formula	space group	system	method	remark	result	measured
10H-SiC	P3m1	+2% uniaxial strain along [1-100], other dimensions held	PET-OMAD-S (machine-learned potential)	-	elastic strain energy 5.962 meV per atom; uniaxial tensile stress (negative in compression) 9.109 GPa	-
B2 TiRh	Pm-3m	-	DFT (PBE)	-	mean density of states in a window of roughly ±0.2 eV centred on E_F 1.440 states/eV per atom; avg. Fermi velocity v_F 3.410 10⁵ m/s	-
Ba2MgF6	P-3m1	-	DFT (PBE)	-	hole eff. mass (directional harmonic avg.) 6.871 m0	-
TiWO5	Pmc21	+1% biaxial strain in the (001) plane	DFT (PBE)	-	theoretical energy band gap 2.2 eV	-
HfTi2TaSi4	Pmmm	at 12 GPa	r2SCAN meta-GGA	-	maximum distance from Si to its first-shell neighbors 2.910 angstrom; volume change -7.481 %	-
Ga5AlSbAs5	Pm	-	PET-OMat-S (machine-learned potential)	-	K_0 56 GPa	-
NiAs-type MoN	P63/mmc	-3% uniaxial strain along [0001]	DFT (PBEsol)	-	theoretical energy band gap 0.0 eV	unstrained MoN (phase not stated): band gap = 0 eV (a metal, no gap)
In2HfMnSi2	P-3m1	-	SevenNet-0 (machine-learned potential)	-	E_form 0.1 eV per atom	-
Ti2N2FBr	-	ultrathin sheet, biaxially strained in plane by +0.5%	DFT (PBEsol)	-	avg. NN distance r_NN 2.096 angstrom; height difference Δz between the highest and lowest atoms 4.850 angstrom; shortest N–neighbor distance in the first coordination shell 1.982 angstrom; maximum distance from N to its first-shell neighbors 2.009 angstrom	-
Lu4Sb2O	I4/mmm	-	DFT (PBE)	-	E_form -1.3 eV per atom	-
ordered Ta0.5Nb0.5As0.5P0.5	Imm2	biaxial ε_∥ = +1.6%, (001) plane	PET-OMAD-S (machine-learned potential)	-	atomic volume 17 Å³/atom	-
ScInAlN3	P3m1	-0.75% uniaxial strain parallel to [11-20]	r2SCAN meta-GGA	-	average lateral strain 0.189 %	-
cubic HfO2	-	-	r2SCAN meta-GGA	-	theoretical smallest valence-to-conduction band gap at the same k-point 4.364 eV	HfO2 (monoclinic, P21/c): smallest direct gap = 5.61 eV (powder, 300 K, diffuse reflectance)
demicheleite-(Cl) (BiSCl)	-	-3% uniaxial strain parallel to [010]	PBEsol+D3(BJ)	-	conduction-band effective mass 0.70 m0	-
FeAs	P63/mmc	fixed FeSb cell	DFT (PBEsol)	-	theoretical energy band gap 0.0 eV	unstrained FeAs (Pnma): band gap = 0 eV (metallic, no gap)
VFe2Ni	R-3m	-	DFT (PBE)	-	net magnetic moment μ 0.7 μ_B/atom	-
rock-salt TaC	-	-	AM05	-	elastic constant C44 181.5 GPa; Hill-averaged Poisson ratio 0.230; polycrystalline longitudinal sound velocity 6.683 km s⁻¹; S-wave velocity of the polycrystalline material 3.956 km s⁻¹; Debye temperature (elastic) 588.4 K	C44 = 190 GPa (B1, single crystal, neutron data), Poisson's ratio = 0.24 (experiment of Brown et al. 1966), Debye temperature = 616 K (NaCl type, calorimetric)
NaCrSe2	C2/m	at 1 GPa	HSE06 hybrid DFT	not the ground state	theoretical energy band gap 1.4 eV	-
TeMoO6	P4/mbm	-	DFT (PBEsol)	doubtful: the gap is so narrow that the bands may be inverted	hole eff. mass (directional harmonic avg.) 1.645 m0	-
Na2Bi2O3Se	Imm2	-	DFT (PBE)	-	a-axis length 4.741 angstrom; b-axis length 4.762 angstrom; unit cell dimension c 15.27 angstrom; mass per unit volume 5.695 g/cc; avg. NN distance r_NN 2.383 angstrom	-
GaAl2N3	P3m1	+1% biaxial strain in the (0001) plane, other dimensions held	HSE06@PBE	-	theoretical energy band gap 4.0 eV	GaAl2N3 (alloy, P63mc): band gap = 4.87 eV (film, optical transmittance and reflectance)
alpha-Sn2P2O7	P21/c	-0.5% biaxial strain in the (001) plane	DFT (PBEsol)	-	maximum distance from O to its first-shell neighbors 1.590 angstrom; (001) out-of-plane strain 0.159 %	-
SbNb2VO10	Pm	-	LAK	-	conduction-band effective mass 1.32 m0	-
LaThRu6B4	P6/mmm	biaxial ε_∥ = -1%, (10-10) plane	MACE-MPA-0 (machine-learned potential)	-	atomic volume 14 Å³/atom	-